SrLaAgIn (space group F-43m), (110) surface, 5.5 Å film by PBEsol -> D(E) averaged from about 0.2 eV below to about 0.2 eV above E_F 0.897 states/eV per atom
ZrAuCu4 (space group F-43m) by LDA -> D(E) averaged from about 0.4 eV below to about 0.4 eV above E_F 0.443 states/eV per atom
ZnSe (space group R3m), (11-20) surface, 8.0 Å film by HISS -> E_vac − E_VBM 6.75 eV [experiment: ZnSe (F-43m): ionisation energy = 6.82 eV (vacuum-cleaved surface)]
tetragonal SnIn2ZnAs4 (space group I-42m, tetragonal), phosphorus on the arsenic site (P(As)), site fraction 1/16 by HSE06 -> substitution energy 0.07 eV
monoclinic InSn2AgTe4 (space group P2/m, monoclinic) by HISS -> D(E) averaged from about 0.4 eV below to about 0.4 eV above E_F 0.294 states/eV per atom
cubic AlCo2Ta (space group Fm-3m, cubic) by r2SCAN -> D(E) averaged from about 0.4 eV below to about 0.4 eV above E_F 0.220 states/eV per atom, spin polarisation in the vicinity of the Fermi level 96.97 %, highest spin moment of any atom 1.167 μ_B [experiment: ordered moment = 0.75 μB (for Co)]
Fe5PtPd3Ni (space group P4mm) by PET-OMat-S (machine-learned potential) -> second-order elastic constant C44 102.8 GPa, Hill-averaged Poisson ratio 0.220, polycrystalline P-wave velocity 4.579 km/s, isotropic aggregate V_S 2.743 km/s, Debye temperature from elastic constants 381.0 K
trigonal Tb2O3 (diterbium trioxide) (space group P-3m1, trigonal), (0001) surface, slab thickness = 17.3 Å by r2SCAN (remark: doubtful: the cell isn't fully relaxed) -> D(E) averaged from about 0.2 eV below to about 0.2 eV above E_F 1.950 states/eV per atom, spin polarisation in the vicinity of the Fermi level -100 %, highest spin moment of any atom 5.889 μ_B
orthorhombic PbN3Br (space group Pnma, orthorhombic) by r2SCAN -> atomic volume 19.1 Å3/atom
rhombohedral Al4CoRhRu2 (space group R3m, rhombohedral) by r²SCAN+SOC -> D(E) averaged from about 0.2 eV below to about 0.2 eV above E_F 0.358 states/eV per atom
Hg3Zn4Te7 (space group P1), B substituting for Zn (site 2 of 4), 1 in 8 by HSE06 (remark: doubtful: it includes the strain energy of another functional's geometry) -> substitution energy 3.82 eV
monoclinic AlGaInAs3 (space group C2, monoclinic), neutral aluminum monovacancy (V(Al)) (site 2 of 2), simulation box of 36 atoms by r2SCAN -> average outward breathing displacement of the defect's nearest neighbours -0.154 Å, maximum host-atom displacement Δr_max 0.209 Å
YCu2Si2, (100) film, about 8 Å thick by HISS -> vacuum work function 4.24 eV
monoclinic Al2In2N3P (space group Pm, monoclinic), neutral phosphorus self-interstitial (P(i)), 32-site supercell, all Δμ = 0 relative to the elemental phases by HSE06 (remark: doubtful: it includes the strain energy of another functional's geometry) -> defect formation energy 2.82 eV
BaInTeO6 (space group P312), (11-20) surface, 5.5 Å film by r2SCAN -> mean nearest-neighbour distance 1.981 Å, z_max − z_min of the slab's atomic positions 4.915 Å, minimum interatomic distance 1.822 Å
Y2Ga3Al3 (space group R-3m) by PBEsol -> calculated energy gap 0.00 eV